Calculated properties

formula, symmetry, system, method, remark, result, experiment
TaN, P-6m2, on the lattice of WN, PBE, -, lowest optical phonon at the zone centre (negative if imaginary) 550.9 cm⁻¹, -
ordered Hf0.25Zr0.75O2, C222, "(001) biaxial strain, ε = +0.75%", PBE, -, mean electron mass 0.66 electron masses, -
collinsite (MgCa2H4P2O10), -, -, RPBE+D3, -, hole mass (harmonic mean over directions) 3.075 m_e, -
Mg3Cd3S4Se2, Cm, +1.12% shear strain between [010] and [001], PBEsol, -, hole mass (harmonic mean over directions) 0.471 m_e; energy relative to the unstrained cell 0.299 meV/atom; shear stress 0.431 GPa, -
α-NiS, P63/mmc, -, LDA, -, energy of formation -0.5 eV per atom, "formation enthalpy = -92.8 kJ/mol (NiAs type, 298 K)"
ordered AlP0.5As0.5, R3m, "(0001) biaxial strain, ε = -3%", PBEsol, -, strain normal to the (0001) plane 1.727 %, -
Al5GaN6, P31m, -, PET-MAD-S 1.6 (machine-learned potential), -, volume 11 Å³ per atom, -
Fe2ZnMgF10, C2, -, LAK, not the ground state; doubtful: it includes the strain energy of another functional's geometry, energy of formation -3.0 eV per atom, -
Cu2CaSi2, I4/mmm, pressure: 8 GPa, PBE, -, computed band gap 0.0 eV, -
VSeTe, R3m, -, PBE+D3(BJ), -, energy of formation -0.5 eV per atom, -
PdAuSi2, Cmcm, -, PET-OMat-S (machine-learned potential), doubtful: it relaxed to a cell whose proportions differ from the given one's by over 8%, energy of formation -0.1 eV per atom, -
YSi2, P6/mmm, "(0001) biaxial strain, ε = +3%", LDA, without LO-TO splitting, top optical phonon 358 cm⁻¹, -
scheelite-type YAsO4, -, -, PBEsol, -, bulk modulus 156 GPa, "bulk modulus = 149 GPa (powder, 295 K, synchrotron XRD in a diamond-anvil cell)"
SiGeN2O, Cc, +2% [100] uniaxial strain, HSE06@PBE, -, computed band gap 5.0 eV, -
TaLi3O4, Pmn2_1, +1% [001] uniaxial strain, HSE06, -, computed band gap 7.0 eV, "unstrained TaLi3O4 (alloy, Fm-3m): band gap = 4.65 eV"
W2Re, Fmmm, -1% biaxial strain in the (001) plane, PBEsol, -, volume 15 Å³ per atom, -